{"compound": "ZnBeSeTe", "space_group": "R3m, no. 160", "system": "uniaxially strained by +4.5% along [1-100]", "method": "MACE-MPA-0 (machine-learned potential)", "mean atomic volume [Å^3/atom]": 23.8}
{"compound": "Pd3Pt6ScY2", "space_group": "C2/m, no. 12", "system": "-1.5% biaxial strain parallel to (010)", "method": "SOGGA11", "density of states within about 0.4 eV of the Fermi energy [states/eV per atom]": 0.689, "E_strained − E_unstrained [meV/atom]": 7.160, "mean biaxial stress (tension positive) [GPa]": -4.412}
{"compound": "Ti2TaZr", "space_group": "Fm-3m, no. 225", "method": "HSE06 hybrid DFT", "density of states within about 0.2 eV of the Fermi energy [states/eV per atom]": 1.677, "mean Fermi speed [10⁵ m/s]": 3.152}
{"compound": "CdPb4STe4", "space_group": "R3m, no. 160", "method": "HSE12s+SOC", "theoretical min. direct gap [eV]": 0.319, "hole effective mass (harmonic mean over directions) [m_e]": 0.101}
{"compound": "CaCu5-type Pt5Sr", "system": "-1.2% biaxial strain parallel to (10-10)", "method": "r2SCAN meta-GGA", "lowest zone-center optical phonon frequency (negative if imaginary) [1/cm]": 67.13}
{"compound": "CdZn3Be2Se2S2Te2", "space_group": "P1, no. 1", "method": "r2SCAN meta-GGA", "static relative permittivity": 10.0}
{"compound": "ZnPb3STe3", "space_group": "R3m, no. 160", "method": "DFT-LDA", "remark": "doubtful: it includes the strain energy of another functional's geometry", "formation enthalpy [eV atom⁻¹]": -0.21}
{"compound": "Ca4Sn2SeS7", "space_group": "Pm", "method": "DFT (PBEsol)", "lowest zone-center optical phonon frequency (negative if imaginary) [1/cm]": 57.70}
{"compound": "InLaSi2", "space_group": "P-3m1, no. 164", "system": "-3% biaxial strain parallel to (11-20)", "method": "DFT (PBEsol)", "lowest zone-center optical phonon frequency (negative if imaginary) [1/cm]": 63.50}
{"compound": "MgScTa", "space_group": "P3m1", "method": "PET-MAD-S 1.6 (machine-learned potential)", "Voigt–Reuss–Hill shear modulus [GPa]": 19.66, "Young's modulus (Voigt–Reuss–Hill average) [GPa]": 54.05, "elastic stiffness constant C11 [GPa]": 134.3, "elastic stiffness constant C12 [GPa]": 62.59, "elastic stiffness constant C13 [GPa]": 25.56, "elastic stiffness constant C33 [GPa]": 153.1}
{"compound": "Ga2CdZr", "space_group": "P4/mmm, no. 123", "method": "DFT-LDA", "remark": "doubtful", "mean Fermi speed [10⁵ m/s]": 7.466}
{"compound": "Al3GaO6", "space_group": "Pc", "method": "HSE06 hybrid DFT", "theoretical band gap [eV]": 6.40, "experiment": "Al3GaO6 (alloy, R-3c): band gap = 7.88 eV (film, XPS energy-loss onset)"}
{"compound": "RuNb2", "space_group": "I4/mmm, no. 139", "method": "DFT-LDA", "lowest zone-center optical phonon frequency (negative if imaginary) [1/cm]": 148.1}
{"compound": "Al3InP3As", "space_group": "P3m1, no. 156", "method": "rVV10", "lowest zone-center optical phonon frequency (negative if imaginary) [1/cm]": 54.64}
{"compound": "Zn2PtBaSi", "space_group": "I4mm, no. 107", "method": "HSE06 hybrid DFT", "density of states within about 0.2 eV of the Fermi energy [states/eV per atom]": 0.333}
{"compound": "Sc2RhZn", "space_group": "P4/mmm", "method": "MACE-MPA-0 (machine-learned potential)", "formation enthalpy [eV atom⁻¹]": -0.70}
{"compound": "Al3Sc4", "space_group": "P6/mmm, no. 191", "method": "DFT (PBEsol)", "lowest zone-center optical phonon frequency (negative if imaginary) [1/cm]": 136.1, "phonon-limited in-plane resistivity ρab at 300 K [μΩ·cm]": 52.02, "phonon contribution to the c-axis resistivity at 300 K [μΩ·cm]": 52.78, "e-ph coupling constant": 0.681, "mean free path of electrons at 300 K [nm]": 2.414}
{"compound": "Lu2ScZrP4", "space_group": "P2/m", "method": "r2SCAN meta-GGA", "mean bond length between the Lu site and its 6 nearest neighbours [Å]": 2.730}
{"compound": "Cs2RbCl3", "space_group": "P-3m1", "method": "mBEEF", "mean atomic volume [Å^3/atom]": 41.6}
{"compound": "GaIn3Se4", "space_group": "R3m, no. 160", "system": "-1.5% biaxial strain parallel to (0001)", "method": "GW (G₀W₀@r2SCAN)", "theoretical min. direct gap [eV]": 1.649}
{"compound": "WInN3", "space_group": "P21/m, no. 11", "method": "DFT (PBEsol)", "remark": "doubtful", "conduction-band effective mass [m_e]": 0.93}
{"compound": "Zn2Mg2S3Te", "space_group": "Amm2, no. 38", "system": "at 4 gigapascals", "method": "HSE06 hybrid DFT", "theoretical min. direct gap [eV]": 2.071}
{"compound": "SnSiS4", "space_group": "I-4", "method": "DFT (PBEsol)", "theoretical min. direct gap [eV]": 2.192}
{"compound": "1T-VSe2", "space_group": "P-3m1", "system": "+1.6% biaxial strain in the (0001) plane", "method": "rVV10", "remark": "without LO-TO splitting", "highest Γ-point phonon frequency [1/cm]": 291}
{"compound": "CaAg5", "space_group": "F-43m", "method": "DFT (PBEsol)", "maximum zone-centre vibrational frequency of the computational cell [1/cm]": 251.8, "Poisson's ratio (Voigt–Reuss–Hill average)": 0.360, "vL (polycrystal) [km s⁻¹]": 3.797, "transverse elastic wave velocity in the polycrystal [km s⁻¹]": 1.776, "Debye temperature from elastic wave velocities [K]": 222.3}
{"compound": "CuIr2Y2", "space_group": "Immm, no. 71", "method": "DFT (PBEsol)", "Debye temperature from elastic wave velocities [K]": 248.2}
{"compound": "CaLaAgS3", "space_group": "P21/m", "method": "PET-OMat-S (machine-learned potential)", "Voigt–Reuss–Hill shear modulus [GPa]": 29.44, "Young's modulus (Voigt–Reuss–Hill average) [GPa]": 74.78, "Poisson's ratio (Voigt–Reuss–Hill average)": 0.270, "vL (polycrystal) [km s⁻¹]": 4.575, "transverse elastic wave velocity in the polycrystal [km s⁻¹]": 2.568, "Debye temperature from elastic wave velocities [K]": 296.0}
{"compound": "Sr3SeTe2", "space_group": "P-3m1, no. 164", "method": "GLLB-SC", "conduction-band effective mass [m_e]": 0.39}
{"compound": "Ba2AuIn3", "space_group": "Cm", "system": "at 4 GPa", "method": "r2SCAN meta-GGA", "lowest zone-center optical phonon frequency (negative if imaginary) [1/cm]": 48.20}
{"compound": "CdZn3Be2Se2Te4", "space_group": "C2, no. 5", "system": "uniaxially strained by -2% along [100]", "method": "HSE06 hybrid DFT", "d_max from Be to its first coordination shell [Å]": 2.464, "avg. transverse strain εT [%]": 0.693}
{"compound": "FeN4", "space_group": "P-1, no. 2", "method": "PET-OMat-S (machine-learned potential)", "lowest zone-center optical phonon frequency (negative if imaginary) [1/cm]": 336.7}
{"compound": "Hg5Be2Te7", "space_group": "R3m, no. 160", "method": "DFT (PBEsol)", "lowest zone-center optical phonon frequency (negative if imaginary) [1/cm]": 14.96}